First-principles data

KIrF6 (R-3m, rhombohedral) | HISS | largest local magnetic moment (spin contribution): 1.191 μB
Cs2RhF4Cl2 (I4/mmm, tetragonal), (100) slab, film 3.5 angstroms in thickness | r2SCAN+D3(BJ)-ATM | largest local magnetic moment (spin contribution): 0.670 μB
Hf3TiS5Se3, neutral vacant Se site (VSe) (site 1 of 3) in a sheet, 36-atom simulation cell | DFT-r2SCAN | largest local magnetic moment (spin contribution): 0.639 μB
Cs2VF4 (I4/mmm, tetragonal), (001) slab, film 7.3 angstroms in thickness | DFT-PBEsol (remark: not the ground state; doubtful: the k-mesh, or the interpolation on it, may be too coarse) | largest local magnetic moment (spin contribution): 2.291 μB
SrHfO3 (R-3c, rhombohedral), neutral vacant Hf site (VHf), 30-atom simulation cell | MGGAC (remark: doubtful: the cell's symmetry or starting geometry may have kept it from a lower structure) | largest local magnetic moment (spin contribution): 0.489 μB
ZnRhF6 (R-3, rhombohedral) | DFT-r2SCAN | largest local magnetic moment (spin contribution): 0.641 μB
Cs4BeP2 (R-3m, rhombohedral), neutral vacant Cs site (VCs) (16-fold site), 28-atom simulation cell | mBEEF | largest local magnetic moment (spin contribution): 0.056 μB
half-Heusler GdPdBi | r2SCAN-L | largest local magnetic moment (spin contribution): 6.770 μB
PrSF (P4/nmm, tetragonal) | DFT-r2SCAN | largest local magnetic moment (spin contribution): 1.865 μB
TaVO5 (Pnma, orthorhombic), C incorporated on the O sublattice (C_O) (site 3 of 4), 1 in every 20 substituted | BEEF-vdW (remark: doubtful: differences from other cells or methods may come from unequal k-meshes, smearings or other settings) | largest local magnetic moment (spin contribution): 0.671 μB
InCrS3, sheet | vdW-DF2 | largest local magnetic moment (spin contribution): 2.860 μB
orthorhombic perovskite NaFeF3, (100) slab, film 5.7 angstroms in thickness | DFT-PBEsol (remark: doubtful: the result may have an error that comes from the set-up or the analysis) | largest local magnetic moment (spin contribution): 3.360 μB
O3-NaCoO2 (R-3m, rhombohedral), (11-20) slab, film 7.2 angstroms in thickness | DFT-PBEsol | largest local magnetic moment (spin contribution): 2.517 μB
MnZn2O3 (Cc) | AK13 | largest local magnetic moment (spin contribution): 4.496 μB
Ca5MnP4 (Cm, monoclinic), (010) slab, film 4.0 angstroms in thickness | r2SCAN+rVV10 (remark: not the ground state) | largest local magnetic moment (spin contribution): 4.144 μB
RaIrPtO6 (P312, trigonal) | DFT-HSE06 | largest local magnetic moment (spin contribution): 1.455 μB
LuCoH3 (Cmcm), (100) surface, 3.5 Å film | DFT-HSE06 | largest local magnetic moment (spin contribution): 1.102 μB
KCrS2 (R3m, rhombohedral) | DFT-r2SCAN | largest local magnetic moment (spin contribution): 2.968 μB; vs measured: KCrS2 (R-3m): ordered moment 3.04 μB (for Cr, powder neutron diffraction)
3R-AgInO2, Cr incorporated on the Ag sublattice (CrAg), dopant: Cr, 25% | DFT-r2SCAN (remark: doubtful: differences from other cells or methods may come from unequal k-meshes, smearings or other settings) | largest local magnetic moment (spin contribution): 3.446 μB
PbFCl-type GdOCl | DFT-HSE06 | largest local magnetic moment (spin contribution): 6.847 μB
CuC4N6 (P42/mnm, tetragonal) | DFT-HSE06 | largest local magnetic moment (spin contribution): 0.769 μB | median photon energy hν for optical transitions: 9.459 eV; vs measured: CuC4N6 (Pnnm): ordered moment 1.05 μB (powder, for Cu)
AgCuF3 (Pnma, orthorhombic), (001) slab, film 8.3 angstroms in thickness | DFT-HSE06 | largest local magnetic moment (spin contribution): 0.846 μB
Rb2RhCo2S4 (Fmmm), (110) surface, 9.8 Å film | DFT-PBEsol | largest local magnetic moment (spin contribution): 1.557 μB
HNiOCl (P63mc, hexagonal) | DFT-HSE06 | largest local magnetic moment (spin contribution): 1.727 μB